Calculated properties

| formula | symmetry | system | measured | method | remark | result |
|---|---|---|---|---|---|---|
| Nb3Au | Pm-3n | +3% biaxial strain in the (111) plane | unstrained Nb3Au (Pm-3n): band gap 0 eV (a metal, no gap) | r2SCAN+SOC | - | computed electronic band gap 0.00 eV |
| Li2ZnBr4 (lithium tetrabromozincate) | I-4 | - | - | DFT (PBEsol) | doubtful | orientationally averaged effective hole mass (harmonic average) 1.022 mₑ |